Computed values

| Formula | Symmetry | Case | Functional | Remark | Calculated band-gap energy [eV] | expt. |
|---|---|---|---|---|---|---|
| kesterite Na2ZnSnS4 | - | - | PBE0 | - | 3.88 | band gap = 3.1 eV (tetragonal) |
| Ag2Nb4O11 | Cc, #9 | - | HSE06 hybrid DFT | - | 3.63 | Ag2Nb4O11 (R3c): band gap = 3.1 eV |
| BaHf4Se8 | R-3m, #166 | - | HSE06 hybrid DFT | - | 0.00 | - |
| AlTi8Nb8Sb7O48 | P1, #1 | - | r2SCANh | - | 3.33 | - |
| Cu2BeGeSe4 | I-42m, #121 | - | HSE06 hybrid DFT | - | 0.71 | - |
| tungsten(VI) oxide | P4/nmm, #129 | - | r2SCAN meta-GGA | - | 0.94 | WO3 (P21/c): band gap = 2.7 eV (indirect) |
| Mg17Zn9MoO27 | R3m, #160 | - | HSE06 hybrid DFT | - | 0.19 | - |
| barium thiocyanate | C2/c, #15 | - | HSE06 hybrid DFT | - | 5.12 | - |
| BiSnO2Br | Cmcm, #63 | - | HSE06 hybrid DFT | - | 1.79 | - |
| NaZn2GaTe4 | I-42m, #121 | - | HSE06 hybrid DFT | - | 1.87 | - |
| calcium metavanadate | Pbcn, #60 | - | HSE06 hybrid DFT | - | 3.83 | - |
| LiGa(CO3)2 | R-3 | start: r²SCAN | GW (G₀W₀@r2SCAN) | - | 7.34 | - |
| defect chalcopyrite zinc gallium telluride | - | - | G0W0 with spin-orbit coupling | - | 1.81 | band gap = 1.35 eV (defect chalcopyrite, 298 K, structure assignment uncertain) |
| AgSbSe3 | C2/m, #12 | - | r2SCANh | - | 0.00 | - |
| NaLaTiO4 | P4/nmm | - | evGW0 | - | 5.32 | - |
| Rb3NaW2O8 | P-3m1, #164 | - | HSE06 hybrid DFT | - | 6.49 | - |
| Ba2CdAs2 | Cmc21, #36 | - | HSE06 hybrid DFT | - | 1.02 | - |
| lanthanum indate | Ibca, #73 | - | HSE06 hybrid DFT | - | 3.13 | - |
| Sr7Ag8Cr(AsO4)8 | P1, #1 | - | HSE06 hybrid DFT | - | 2.19 | - |
| Cd3Zn12RuSe16 | I-42m, #121 | - | r2SCANh | - | 1.19 | - |
| CeHf2N4 | Cmcm | - | r2SCAN+rVV10 | - | 0.00 | - |
| Ag2HgGeSe2S2 | C2 | - | G0W0 with spin-orbit coupling | - | 1.05 | - |
| CsErZnO3 | Cmcm, #63 | - | r2SCAN meta-GGA | 4f levels left out | 3.57 | - |
| Rb2Pd3Se4 | Fddd, #70 | - | r2SCAN meta-GGA | - | 1.10 | - |
| elpasolite Rb2NaFeF6 | - | - | r2SCAN+U | - | 3.96 | - |
| černýite (CCdTS) | - | - | HSE06 hybrid DFT | - | 1.09 | band gap = 1.29 eV (stannite, direct) |
| ottemannite Sn2S3 | Pnma | start: r²SCAN | GW (G₀W₀@r2SCAN) | - | 1.25 | band gap = 1.15 eV (powder, optical measurement) |
| Zn16HfTi7O32 | C2/m, #12 | - | r2SCANh | - | 2.90 | - |
| magnesium cyanamide | R-3m, #166 | - | HSE06 hybrid DFT | - | 5.09 | - |
| Ag8Pt(BC4N4)7(CN)4 | P1, #1 | - | HSE06 hybrid DFT | - | 0.06 | - |
| delafossite copper indium oxide | - | - | HSE06 hybrid DFT | - | 1.69 | - |
| MnFe5Co6 | Immm, #71 | - | r2SCAN meta-GGA | - | 0.00 | - |